Calculated properties

Formula & Symmetry & System & Theory & Remark & Calculated energy band gap [eV] & observed \\
\hline
dysprosium aluminate & Pnma & - & DFT-HSE06 & - & 6.06 & - \\
zinc telluride & P$\bar{1}$ & - & SOGGA & - & 1.18 & ZnTe (F-43m): band gap = 2.39 eV (2 K) \\
RhPtGe2 & Pmn21 & (100) surface, 9.1 Å film & DFT-r2SCAN & - & 0.00 & - \\
Mg2GeO4 & R-3 & - & DFT-HSE06 & - & 5.27 & Mg2GeO4 (spinel, Fd-3m): optical gap = 5.1 eV (film, spectroscopic ellipsometry) \\
MgSe$_{2}$Zn & Pmc2$_{1}$ & - & HSEsol & - & 2.78 & - \\
BaSnNb2O8 & C2/m & (110) surface, 10.0 Å film & DFT-HSE06 & - & 5.43 & - \\
W8Mo & I4/mmm & (110) surface, 20.0 Å film & r2SCAN+SOC & - & 0.00 & - \\
FrO$_{4}$Rb & C2/m & - & DFT-PBEsol & - & 0.00 & - \\
ScAuZnAl & F-43m & (110) surface, 6.8 Å film & DFT-r2SCAN & - & 0.00 & - \\
BaLiP & P6$_{3}$/mmc & - & vdW-DF3-opt2 & - & 0.91 & - \\
KLiMnCl6 & P312 & (11-20) surface, 9.3 Å film & DFT-r2SCAN & doubtful: the cell's symmetry or starting geometry may have kept it from a lower structure & 0.26 & - \\
Ag$_{3}$In$_{2}$Sc & P4/mmm & - & DFT-HSE06 & - & 0.00 & - \\